## tetragonal HfPt₂Ni (space group #123)
sX-LDA results
calculated bandgap: 0.00 eV

## tetragonal MgSc₂In (space group #123)
SG4 results
minimum optical phonon frequency ω_min at the Γ point (imaginary modes negative): 137.9 cm^-1

## triclinic Ba₄Sr₂Se₃Te₃ (space group #2)
r2SCAN meta-GGA results
ε(0): 12.0

## γ-titanium aluminide, uniaxially strained by -3% along [001], zero transverse strain
DFT (PBEsol) results
minimum optical phonon frequency ω_min at the Γ point (imaginary modes negative): 291.4 cm^-1

## trigonal Cu₂ZrP₂ (space group #164)
WC results
ΔEf: -0.67 eV atom⁻¹

## rhombohedral Sn₂Ge₃S₂Se₃ (space group #160), at 0.5 GPa
r2SCAN meta-GGA results
remark: without LO-TO splitting
highest phonon wavenumber at q = 0 (without LO–TO splitting): 257 cm^-1

## SrSi2-type barium disilicide, ε_biax = +2% in the (111) plane
DFT (PBEsol) results
remark: without LO-TO splitting
highest phonon wavenumber at q = 0 (without LO–TO splitting): 359 cm^-1
observed: BaSi2 (orthorhombic, Pnma): highest zone-centre phonon = 486 cm⁻¹ (film, Raman microscopy)

## rhombohedral HfNbC₂ (space group #166)
DFT (PBEsol) results
volume per atom: 11.6 Å^3/atom

## CdHgC4N4S4 (space group I-4)
HSE06 hybrid DFT results
remark: doubtful: it includes the strain energy of another functional's geometry
ΔEf: 0.17 eV atom⁻¹

## hexagonal CdSnSSe (space group #187)
mBEEF results
volume per atom: 24.3 Å^3/atom

## rhombohedral Bi₂PbSnO₆ (space group #148)
DFT (PBEsol) results
VRH shear modulus G: 33.77 GPa
E_VRH: 87.23 GPa
c11: 136.3 GPa
c12: 77.19 GPa
c13: 29.20 GPa

## orthorhombic PtCoGeSi (space group #31)
MACE-MPA-0 (machine-learned potential) results
minimum optical phonon frequency ω_min at the Γ point (imaginary modes negative): 65.65 cm^-1

## trigonal La₃P₂S (space group #164)
PBEsol+D3(BJ) results
volume per atom: 25.1 Å^3/atom

## orthorhombic strontium indate (space group #63)
DFT (PBEsol) results
average high-frequency dielectric constant: 4.853
isotropically averaged refractive index n(λ → ∞): 2.203

## rhombohedral Si₅C₃ (space group #160), uniaxially strained by +2% along [0001], zero transverse strain
HSE06 hybrid DFT results
density of states within about 0.2 eV of the Fermi energy: 0.153 states/eV per atom
strain-induced change in total energy: 7.091 meV per atom
axial stress under uniaxial loading (tensile positive): 8.548 GPa

## cubic Mg₆In₂N (space group #225)
r2SCAN meta-GGA results
bulk modulus B0: 56 GPa

## monoclinic ordered Mg₀.₅Hg₀.₅Se (space group #11)
DFT (PBEsol) results
ΔEf: -0.68 eV atom⁻¹

## rhombohedral AgAl₄ (space group #166)
OFR2 results
volume per atom: 16.0 Å^3/atom

## orthorhombic HfPtSi (space group #44)
DFT (PBEsol) results
ΔEf: -1.11 eV atom⁻¹

## cubic MgLaScIn (space group #216)
PET-OMAD-S (machine-learned potential) results
VRH shear modulus G: 17.18 GPa
E_VRH: 46.29 GPa
c11: 55.03 GPa
c12: 48.13 GPa
c44: 42.17 GPa
isotropic Poisson ratio (VRH): 0.347

## hexagonal BaTiAs₂ (space group #194), in the unit cell of BaHfAs₂
r2SCAN meta-GGA results
minimum optical phonon frequency ω_min at the Γ point (imaginary modes negative): 56.77 cm^-1

## cubic AgGa₇ (space group #225)
r2SCAN meta-GGA results
bulk modulus B0: 63 GPa

## tetragonal LaGe₂Al₂ (space group #139)
DFT (PBEsol) results
ΔEf: -0.45 eV atom⁻¹

## rhombohedral Ba₂PdGa (space group #160)
SevenNet-l3i5 (machine-learned potential) results
volume per atom: 40.9 Å^3/atom

## monoclinic Li₂Ga₂SeS₃ (space group #5)
HISS+SOC results
longitudinal sound velocity vl (polycrystalline): 4.962 km s⁻¹
shear sound speed (polycrystalline): 2.727 km s⁻¹
Debye temperature from elastic wave velocities: 330.6 K

## rhombohedral SnZnSe₂ (space group #160)
HSE06 hybrid DFT results
calculated smallest valence-to-conduction band gap at the same k-point: 1.005 eV
harmonic average of the effective mass of holes over crystal directions: 0.319 m_0

## tetragonal Hf₂IrAg (space group #123)
rMS-RPBEl results
ΔEf: -0.46 eV atom⁻¹

## NiAl4Pb (space group P4/mmm)
HSE06 hybrid DFT results
bulk modulus B0: 67 GPa

## gamma-indium monoselenide (space group #160), strained +1.12% in shear between [1-100] and [11-20]
r2SCAN+D3(BJ) results
calculated bandgap: 0.83 eV
observed: unstrained InSe (γ, R3m): band gap = 1.25 eV (single crystal, 298 K, PL peak energy, exfoliated multilayer flake about 20 nm thick, photoluminescence)

## gamma-germanium nitride (space group #227)
Hartree-Fock results
volume per atom: 9.6 Å^3/atom

## orthorhombic CdHg₂ZnSTe₃ (space group #38)
r2SCAN meta-GGA results
ΔEf: -0.35 eV atom⁻¹

## monoclinic SrPb₅S₆ (space group #12)
PET-OMat-S (machine-learned potential) results
VRH shear modulus G: 26.90 GPa
E_VRH: 68.63 GPa
isotropic Poisson ratio (VRH): 0.276
longitudinal sound velocity vl (polycrystalline): 3.605 km s⁻¹
shear sound speed (polycrystalline): 2.007 km s⁻¹
Debye temperature from elastic wave velocities: 221.1 K